{"formula": "In2CdO4", "sg": "I4_1/amd, No. 141", "case": "Be incorporated on the In sublattice, 1 in every 8 substituted", "xc": "DFT (PBEsol)", "lattice constant a [Å]": 6.497, "unit-cell edge length c [Å]": 8.997, "average bond length at the dopant site (6 nearest neighbors) [Å]": 2.219, "ΔV/V (per-atom volumes) [%]": -2.251}
{"formula": "CuSiO3", "sg": "Pmma, No. 51", "case": "P incorporated on the Si sublattice, 12.5% P-doped", "xc": "r2SCAN+D3(BJ)", "remark": "not the ground state", "lattice constant a [Å]": 8.692, "lattice parameter b [Å]": 2.829, "unit-cell edge length c [Å]": 4.595, "average bond length at the dopant site (4 nearest neighbors) [Å]": 1.548, "ΔV/V (per-atom volumes) [%]": 0.789}
{"formula": "FePt3", "sg": "P4/mmm", "case": "V substituting for Pt (site 2 of 2), 1 in 24", "xc": "DFT (PBEsol)", "remark": "doubtful", "lattice constant a [Å]": 3.856, "unit-cell edge length c [Å]": 3.827, "average bond length at the dopant site (12 nearest neighbors) [Å]": 2.679, "ΔV/V (per-atom volumes) [%]": -0.641}
{"formula": "fergusonite YNbO4", "sg": "C2/c", "case": "Si substituting for O (4-fold site), 1 in 16", "xc": "hybrid DFT (HSE06)", "lattice constant a [Å]": 7.153, "lattice parameter b [Å]": 11.30, "unit-cell edge length c [Å]": 5.025, "d_avg (doped site to nearest atom) [Å]": 1.774, "ΔV/V (per-atom volumes) [%]": 6.053}
{"formula": "CdKCl3", "sg": "Imma, No. 74", "xc": "hybrid DFT (HSE06)", "lattice constant a [Å]": 7.313, "lattice parameter b [Å]": 10.20, "unit-cell edge length c [Å]": 7.345}
{"formula": "Al2Pd", "sg": "Fm-3m, No. 225", "case": "Pt incorporated on the Pd sublattice, 25% Pt-doped", "xc": "DFT (r2SCAN)", "lattice constant a [Å]": 5.900, "average bond length at the dopant site (8 nearest neighbors) [Å]": 2.551, "ΔV/V (per-atom volumes) [%]": -0.120}
{"formula": "HgAg2GeTe4", "sg": "I-4, No. 82", "case": "Al incorporated on the Hg sublattice, 1 in every 4 substituted", "xc": "DFT (r2SCAN)", "lattice constant a [Å]": 6.427, "unit-cell edge length c [Å]": 12.46, "average bond length at the dopant site (4 nearest neighbors) [Å]": 2.660, "ΔV/V (per-atom volumes) [%]": -0.522}
{"formula": "Al9CuNi2Pt3", "sg": "P3m1, No. 156", "xc": "DFT (r2SCAN)", "lattice constant a [Å]": 4.131, "unit-cell edge length c [Å]": 15.18}
{"formula": "LiBiZr2O6", "sg": "R3", "case": "F substituting for O (site 2 of 2), 8.33% F", "xc": "DFT (r2SCAN)", "lattice constant a [Å]": 5.653, "unit-cell edge length c [Å]": 14.23, "average bond length at the dopant site (4 nearest neighbors) [Å]": 2.481, "ΔV/V (per-atom volumes) [%]": -0.498}
{"formula": "ferroelectric LiTaO3", "sg": "R3c", "case": "Ba substituting for Ta, 1 in 8", "xc": "DFT (r2SCAN)", "lattice constant a [Å]": 5.212, "unit-cell edge length c [Å]": 14.04, "average bond length at the dopant site (6 nearest neighbors) [Å]": 2.463, "ΔV/V (per-atom volumes) [%]": 4.583}
{"formula": "KCsAs2P", "sg": "Fmmm, No. 69", "case": "Pb incorporated on the As sublattice, 1 in every 12 substituted", "xc": "DFT (r2SCAN)", "lattice constant a [Å]": 8.680, "lattice parameter b [Å]": 9.957, "unit-cell edge length c [Å]": 16.53, "average bond length at the dopant site (2 nearest neighbors) [Å]": 2.651, "ΔV/V (per-atom volumes) [%]": 1.824}
{"formula": "IrRuSrSi2", "sg": "I-4m2, No. 119", "case": "Mo incorporated on the Ru sublattice, 1 in every 5 substituted", "xc": "DFT (r2SCAN)", "lattice constant a [Å]": 4.207, "unit-cell edge length c [Å]": 10.30, "average bond length at the dopant site (4 nearest neighbors) [Å]": 2.437, "ΔV/V (per-atom volumes) [%]": 0.773}
{"formula": "ZrGeO4", "sg": "I4_1/a, No. 88", "case": "P incorporated on the Ge sublattice, 1 in every 10 substituted", "xc": "DFT (r2SCAN)", "lattice constant a [Å]": 4.877, "unit-cell edge length c [Å]": 10.59, "average bond length at the dopant site (4 nearest neighbors) [Å]": 1.554, "ΔV/V (per-atom volumes) [%]": 0.127}
{"formula": "Nb2Ir9Rh", "sg": "P4/mmm", "case": "Au substituting for Rh, 1 in 4", "xc": "DFT (PBEsol)", "lattice constant a [Å]": 3.867, "unit-cell edge length c [Å]": 11.62, "average bond length at the dopant site (12 nearest neighbors) [Å]": 2.779, "ΔV/V (per-atom volumes) [%]": 0.500}
{"formula": "ZrLi2O3", "sg": "Cmmm, No. 65", "xc": "hybrid DFT (HSE06)", "lattice constant a [Å]": 4.191, "lattice parameter b [Å]": 9.505, "unit-cell edge length c [Å]": 3.220, "density [g/cc]": 3.963, "mean distance to the closest neighbouring atom [Å]": 1.978, "shortest interatomic distance d_min [Å]": 1.919, "observed": "ZrLi2O3 (C2/c): density = 4.15 g/cm³"}
{"formula": "Ni2YSiP", "sg": "I4mm, No. 107", "xc": "DFT (r2SCAN)", "lattice constant a [Å]": 3.885, "unit-cell edge length c [Å]": 9.460}
{"formula": "Mg2Cd3Se2Te3", "sg": "Cm", "case": "Bi substituting for Te (site 2 of 3), 1 in 9", "xc": "DFT (r2SCAN)", "lattice constant a [Å]": 14.97, "lattice parameter b [Å]": 4.381, "unit-cell edge length c [Å]": 11.06, "average bond length at the dopant site (4 nearest neighbors) [Å]": 2.849, "ΔV/V (per-atom volumes) [%]": 0.265}
{"formula": "wolframite-type NbScO4", "case": "Re incorporated on the Nb sublattice, 25% Re-doped", "xc": "hybrid DFT (HSE06)", "lattice constant a [Å]": 4.790, "lattice parameter b [Å]": 5.652, "unit-cell edge length c [Å]": 5.117, "average bond length at the dopant site (6 nearest neighbors) [Å]": 1.966, "ΔV/V (per-atom volumes) [%]": -0.167}
{"formula": "In2AlPSb2", "sg": "Cm", "xc": "DFT (r2SCAN)", "lattice constant a [Å]": 14.47, "lattice parameter b [Å]": 4.361, "unit-cell edge length c [Å]": 12.38}
{"formula": "Hf2TiSe2Te4", "case": "sheet", "xc": "DFT (r2SCAN)", "lattice constant a [Å]": 3.852, "lattice parameter b [Å]": 20.06, "vertical distance between the top and bottom atoms [Å]": 3.620}
{"formula": "HfSTe", "sg": "Pm, No. 6", "xc": "r2SCAN+D3(BJ)", "lattice constant a [Å]": 6.524, "lattice parameter b [Å]": 3.788, "unit-cell edge length c [Å]": 13.13, "density [g/cc]": 6.922, "mean distance to the closest neighbouring atom [Å]": 2.645, "interaxial angle β in the conventional cell [degrees]": 90.46}
{"formula": "Al2Ru", "sg": "I4/mmm, No. 139", "case": "Pb incorporated on the Ru sublattice, 4.17% Pb-doped", "xc": "DFT (r2SCAN)", "lattice constant a [Å]": 3.157, "unit-cell edge length c [Å]": 8.404, "average bond length at the dopant site (14 nearest neighbors) [Å]": 2.930, "ΔV/V (per-atom volumes) [%]": 1.749}
{"formula": "PtS4F", "sg": "P-1, No. 2", "xc": "rVV10", "lattice constant a [Å]": 5.504, "lattice parameter b [Å]": 5.634, "unit-cell edge length c [Å]": 9.214}
{"formula": "Fe2O3", "sg": "R-3c", "case": "Al substituting for Fe, 1 in 16", "xc": "DFT (r2SCAN)", "lattice constant a [Å]": 4.912, "unit-cell edge length c [Å]": 13.41, "average bond length at the dopant site (6 nearest neighbors) [Å]": 1.922, "ΔV/V (per-atom volumes) [%]": 8.069}
{"formula": "rhombohedral GaF3", "xc": "DFT (r2SCAN)", "lattice constant a [Å]": 4.936, "unit-cell edge length c [Å]": 13.10, "observed": "a = 5.012, c = 12.99 Å (293 K, diffraction)"}
{"formula": "monoclinic wolframite-type WCuO4", "xc": "hybrid DFT (HSE06)", "remark": "not the ground state", "lattice constant a [Å]": 4.731, "lattice parameter b [Å]": 5.507, "unit-cell edge length c [Å]": 5.086, "density [g/cc]": 7.845, "mean distance to the closest neighbouring atom [Å]": 1.851, "interaxial angle β in the conventional cell [degrees]": 95.86, "observed": "WCuO4 (distorted wolframite, P-1): density = 7.79 g/cm³ (single crystal, X-ray density, X-ray diffraction)"}
{"formula": "Pd7Sr3Si2", "sg": "C2/m, No. 12", "xc": "DFT (r2SCAN)", "lattice constant a [Å]": 9.918, "lattice parameter b [Å]": 5.729, "unit-cell edge length c [Å]": 8.804}
{"formula": "SnZnLa", "sg": "P6_3/mmc, No. 194", "case": "Zr incorporated on the La sublattice (site 1 of 2), 1 in every 12 substituted", "xc": "DFT (r2SCAN)", "lattice constant a [Å]": 4.558, "unit-cell edge length c [Å]": 17.16, "average bond length at the dopant site (12 nearest neighbors) [Å]": 3.423, "ΔV/V (per-atom volumes) [%]": -2.162}
{"formula": "CoHfSr2O6", "sg": "I4/mmm, No. 139", "case": "N incorporated on the O sublattice, 1 in every 18 substituted", "xc": "DFT (PBEsol)", "lattice constant a [Å]": 5.523, "unit-cell edge length c [Å]": 7.813, "average bond length at the dopant site (2 nearest neighbors) [Å]": 1.947, "ΔV/V (per-atom volumes) [%]": 0.687}
{"formula": "H4FeO2Br2", "sg": "C2/m", "xc": "DFT (r2SCAN)", "lattice constant a [Å]": 7.653, "lattice parameter b [Å]": 8.922, "unit-cell edge length c [Å]": 3.795}
{"formula": "LaTaO4", "sg": "I41/a", "xc": "hybrid DFT (HSE06)", "lattice constant a [Å]": 5.402, "unit-cell edge length c [Å]": 11.60, "density [g/cc]": 7.533, "mean distance to the closest neighbouring atom [Å]": 1.974, "shortest interatomic distance d_min [Å]": 1.868}
{"formula": "ScLiC2O6", "sg": "R-3, No. 148", "xc": "hybrid DFT (HSE06)", "lattice constant a [Å]": 4.728, "unit-cell edge length c [Å]": 15.46}